Simulation summary

r2SCAN predicts that Ta2Cu3Ge (#194) has a total DOS at the Fermi energy calculated with SOC of 0.79 per eV per atom.
r2SCAN+U predicts that Mn3(AsO4)2 (#14) has an electron band mass of 0.41 m_0.
r2SCAN+rVV10 gives La3SnS6 (Cmc21) a shortest Sn–S bond length of 2.51 angstrom and a shortest La–S bond length of 2.81 angstrom.
r2SCAN+rVV10 gives K2GaP2 (#14) a volume of 28.4 Å³/atom. In the lab, it shows a volume of 29.16 Å³/atom (diffraction).
HSE06 gives Rb4HCl3 (#65) a calculated electronic band gap of 4.78 eV.
r2SCAN gives NiCoCr4S8 (F-43m) a formation enthalpy of -0.92 eV atom⁻¹.
r2SCAN predicts that Na3Cr2ZrSe6 (C2/m) has a formation enthalpy of -1.23 eV atom⁻¹.
r2SCAN gives LaRhGa5 (P4/mmm) a resistivity × MFP, worst axis of 23.5 ×10⁻¹⁶ Ω m².
r2SCAN+rVV10 predicts that Tl3Bi2ScSe6 (C2/m) has an average Bader volume of Tl of 30.2 Å3, an average Bader volume of Bi of 23.5 Å3, an average Bader volume of Sc of 11.2 Å3 and an average Bader volume of Se of 31.7 Å3.
r2SCAN predicts that K6Au2HgO (#12) has a wavelength of the dip in reflectivity of 540 nm and a reflectance at the dip of 18 %.
r2SCAN+rVV10 predicts that FrPmSe2 (R-3m) (remark: 4f levels left out) has a calculated smallest direct gap of 2.58 eV, a calculated band-gap energy (incl. SOC) of 1.91 eV and a calculated minimum vertical band gap in the presence of SOC of 2.39 eV.
r2SCAN gives Cs2UNb3O12 (#166) a volume of 16.9 Å³/atom.